DFT results

| Compound | Space group | Method | Result | experiment |
|---|---|---|---|---|
| orthorhombic CrMnFe2 | #71 | r²SCAN | enthalpy of formation 0.05 eV per atom | - |
| PdPtAgGa | P4mm | r²SCAN | compression modulus 160 GPa | - |
| Mg6RhAu2 | P-3m1 | r²SCAN | DOS at EF with SOC 0.34 per eV per atom | - |
| Tl2Nb6VCl18 | R-3 | r2SCAN+U | calculated band gap Eg 0.92 eV | - |
| monoclinic La3Ni2Si4 | #12 | r²SCAN | resistivity–mean free path product along the worst axis 43.6 ×10⁻¹⁶ Ω m² | - |
| TaSn | P213 | r²SCAN | plasma energy ħω_p 3.78 eV; Fermi-surface rms average of vF 5.57 ×10⁵ m/s; figure of merit ρ0λ 19.6 ×10⁻¹⁶ Ω m² | - |
| trigonal MnSb2O6 | #162 | r2SCAN+U shifted to the HSE06 gap | refractive index in the long-wavelength limit 1.92; optical dielectric constant 3.68; refractive index at 589 nm 1.96; double refraction at long wavelengths 0.072; optical anisotropy Δn (589 nm) 0.073; Abbe number (νd) 32 | - |
| tetragonal ZnIn2Ga2 | #127 | r²SCAN | enthalpy of formation 0.10 eV per atom | - |
| monoclinic Tl2PbI4 | #12 | r2SCAN+rVV10 shifted to the HSE06 gap | calculated onset energy in excess of the band gap Eg 0.45 eV; direct absorption onset at α = 10 μm⁻¹ 3.27 eV; α_dir(589 nm) 0.00 per μm; ideal solar conversion efficiency of a 0.5 micron thick PV cell without phonon-assisted absorption 9.3 % | - |
| monoclinic NaMgMnCl6 | #15 | r2SCAN+U | volume per atom 23.6 A^3/atom | - |
| α-ThNi2P2 | - | r²SCAN | resistivity–mean free path product along the worst axis 31.9 ×10⁻¹⁶ Ω m² | - |
| RbCd4As2P | R-3m | r2SCAN+rVV10 | 4p orbital population per As atom (occupied states) 4.6; As 4p-band center vs. EF (occupied states) -2.22 eV; 3p orbital population per P atom (occupied states) 4.7; P 3p-band center vs. EF (occupied states) -2.97 eV | - |
| cubic AlZr4Se8 | #216 | r²SCAN | reflectivity (450 nm) 38 %; reflectivity (550 nm) 34 %; reflectivity (633 nm) 26 %; reflectivity (650 nm) 25 % | - |
| rhombohedral Cs3K3CdCl8 | #166 | r2SCAN+rVV10 | in-plane (ab) hole effective mass 28 m_e; mh* along c 32 m_e | - |
| YTi2In4 | I4/mmm | r²SCAN | plasma energy ħω_p 2.55 eV; Fermi-surface rms average of vF 3.23 ×10⁵ m/s; figure of merit ρ0λ 26.0 ×10⁻¹⁶ Ω m²; smallest intraband plasma frequency 2.45 eV; maximum Drude plasma frequency 2.74 eV; ρ0λ along the best axis 23.2 ×10⁻¹⁶ Ω m² | - |
| orthorhombic ZrTi4In | #65 | r²SCAN | energy width ΔE of the hyperbolic window 0.00 eV; average interband ε₂ between 800 and 2500 nm 42 | - |
| monoclinic Au4In3Sn3 | #8 | r²SCAN | mean atoms-in-molecules (AIM) charge on Au -0.90 e; mean atoms-in-molecules (AIM) charge on In 0.63 e; mean atoms-in-molecules (AIM) charge on Sn 0.57 e | - |
| tetragonal Bi2O2Se | #139 | r²SCAN | effective mass of electrons 0.20 m_e | electron mass = 0.37 m_e (along c) |
| Rb3HBrCl | P21/m | r2SCAN+rVV10 | energy offset between the first and second valence bands 0.00 eV | - |
| orthorhombic ZrGeTeSe3 | #36 | r2SCAN+rVV10 | energy above the convex hull 15 meV atom⁻¹; cohesion energy 4.30 eV per atom; ρ_calc 5.66 g/cm3; E_form (SOC) -0.854 eV per atom | - |
| ThMgHg | P-62m | r²SCAN | 6d orbital population per Th atom (occupied states) 3.5; Th 6d-band center vs. EF (occupied states) -1.84 eV; 5f orbital population per Th atom (occupied states) 0.4; Th 5f-band center vs. EF (occupied states) -1.28 eV; 5d orbital population per Hg atom (occupied states) 9.8; Hg 5d-band center vs. EF (occupied states) -7.92 eV | - |
| orthorhombic BaGa2Al4 | #65 | r²SCAN | shortest Ga–Al distance 2.63 angstrom; shortest Ba–Ga distance 3.45 angstrom | - |
| tetragonal CaZn6Ge2 | #123 | r²SCAN | reflectivity (450 nm) 67 %; reflectivity (550 nm) 59 %; reflectivity (633 nm) 59 %; reflectivity (650 nm) 59 % | - |
| monoclinic Ba3Ag2Te4 | #12 | r2SCAN+rVV10 | ratio of bulk modulus to shear modulus 2.04; compressional wave velocity 3.10 km/s; transverse speed of sound 1.69 km/s; mean sound speed 1.89 km/s; θ_Debye 172 K; amorphous limit of the lattice thermal conductivity 0.34 W/m-K | - |